Within r2SCAN-L, Mo₂IrRh [P4/mmm] ((001) biaxial strain, ε = +0.8%) is found to have a DOS near EF (about ±0.2 eV) of 0.545 states/eV per atom, a ⟨vF⟩ of 6.660 10⁵ m/s, an E_strained − E_unstrained of 2.531 meV atom⁻¹ and an average in-plane normal stress (+ tensile, − compressive) of 3.871 GPa.
2H-NbS₂ was studied in r2SCAN+D3(BJ), where its atomic volume equals 19.2 Å³ per atom.
Within r2SCAN+SOC, AgSn₂ [Fm-3m] ((111) biaxial strain, ε = +0.8%) (remark: doubtful) is found to have a DOS near EF (about ±0.2 eV) of 0.478 states/eV per atom and a ⟨vF⟩ of 10.53 10⁵ m/s.
Within PET-OMat-S (machine-learned potential), CoPt₃ [R-3m] is found to have a heat of formation of -0.06 eV atom⁻¹.
Li₂HgSiS₃Se [Cm] was studied in SevenNet-0 (machine-learned potential), where its heat of formation equals -0.81 eV atom⁻¹.
VSi₄C₅ [P3m1] was studied in HLE17, where its computed energy band gap equals 0.00 eV.
AlB2-type MgB2 [P6/mmm] was studied in OFR2, where its heat of formation equals -0.18 eV atom⁻¹. Experimentally, MgB2 (P6/mmm) has a formation enthalpy of -13.3 kcal/mol (298 K).
In₂Al₅P₃As₄ [R3m] was studied in LDA, where its electron band mass equals 0.36 m0.
Within LDA, tetragonal scheelite BiVO₄ [I4₁/a] is found to have an atomic volume of 12.4 Å³ per atom. Measurements on BiVO4 (Pbcn) find a volume of 13.44 Å³/atom (diffraction).
Within TASK, B5N4P [I-4] (remark: doubtful) is found to have an electron band mass of 0.35 m0.
Al₅As₃Sb₂ [R3m] was studied in LDA, where its harmonic mean of the directional hole effective masses equals 0.212 m0.
La2Pd2Si [Immm] was studied in rev-vdW-DF2 (remark: doubtful: the average over energy may be far from the value at the Fermi level itself, and can even change the other way), where its DOS near EF (about ±0.2 eV) equals 0.468 states/eV per atom.
FeIrRhGe [F-43m] was studied in HSE, where its DOS near EF (about ±0.2 eV) equals 0.531 states/eV per atom, its spin polarization P close to the Fermi level equals -71.40 % and its maximum site-projected spin moment equals 3.569 μ_B.
Ba₂LaTaO₆ [R-3] ((10-10) biaxial strain, ε = +1.2%) was studied in r²SCAN (remark: without LO-TO splitting), where its highest phonon wavenumber at q = 0 (without LO–TO splitting) equals 776 cm-1.
BiSb3S4Te2 [Cm] (+1% uniaxial strain along [010]) was studied in PBEsol+D3(BJ), where its computed energy band gap equals 0.57 eV.
Within GGA-PBEsol, Rb₂Cd₂SSe₂ [C2/m] is found to have a heat of formation of -0.88 eV atom⁻¹.
Within r²SCAN, ZrPtZnIn [F-43m] is found to have a density ρ of 10.83 g cm⁻³, a mean nearest-neighbour (NN) spacing of 2.854 Å, a lattice parameter a of 6.590 Å and a Pt-site bond length averaged over the 8 nearest neighbours of 2.854 Å.
Within LDA, VNb [Cmmm] is found to have a DOS near EF (about ±0.2 eV) of 1.476 states/eV per atom and a ⟨vF⟩ of 4.302 10⁵ m/s.
MgPb2S3 [Immm] was studied in r2SCAN+rVV10+SOC (remark: doubtful: it includes the strain energy of another functional's geometry), where its heat of formation equals -0.93 eV atom⁻¹.
Cs₂AgAlCl₆ [Fm-3m] (at the lattice parameters of Cs₂KAlCl₆) was studied in PBEsol+D3(BJ), where its orientationally averaged electronic relative permittivity εr,∞ equals 3.222, its static refractive index n(0) averaged over directions equals 1.795 and its birefringence (ne − no) equals 0.000.
Rb₂SnZn₂Te₄ [C2/m] was studied in HSE, where its atomic volume equals 34.8 Å³ per atom.
Within HSE03+SOC, Ta2NbSi [Ama2] (+1% biaxial strain in the (010) plane) is found to have an atomic volume of 16.7 Å³ per atom.
W2S3Te [P3m1] was studied in PET-OMat-S+D3(BJ) (machine-learned potential) (remark: without LO-TO splitting), where its highest phonon wavenumber at q = 0 (without LO–TO splitting) equals 422 cm-1.
Within PET-OMAD-S (machine-learned potential), Rb₂Li₂SeTe [P4mm] (remark: without LO-TO splitting) is found to have a highest phonon wavenumber at q = 0 (without LO–TO splitting) of 330 cm-1.
CdIn₂GeN₄ [I-42m] was studied in r²SCAN, where its heat of formation equals -0.09 eV atom⁻¹.
Ca₂Al₂Se₅ [P-3m1] was studied in HISS, where its computed energy band gap equals 2.18 eV.
VP [I41md] was studied in PET-OMat-S (machine-learned potential), where its atomic volume equals 13.3 Å³ per atom. As measured, VP (P63/mmc) has a volume of 13.62 Å³/atom (diffraction).
Within GGA-PBEsol, Mg₂Sc₃TiC₂Sn₂ [Fmmm] is found to have a bulk modulus B0 of 105 GPa.
Rb₂ZrBr₅I [I4mm] was studied in TASK, where its computed energy band gap equals 3.30 eV.
Within HSE, WHfMoO₆ [P1] (remark: not the ground state) is found to have a net magnetic moment μ of 0.22 μB per atom.
Within GGA-PBEsol, YZrO₂ [P4/mmm] is found to have a heat of formation of -2.67 eV atom⁻¹.
Bi2S2Se [R-3m] was studied in r2SCAN+D3(BJ), where its atomic volume equals 27.1 Å³ per atom.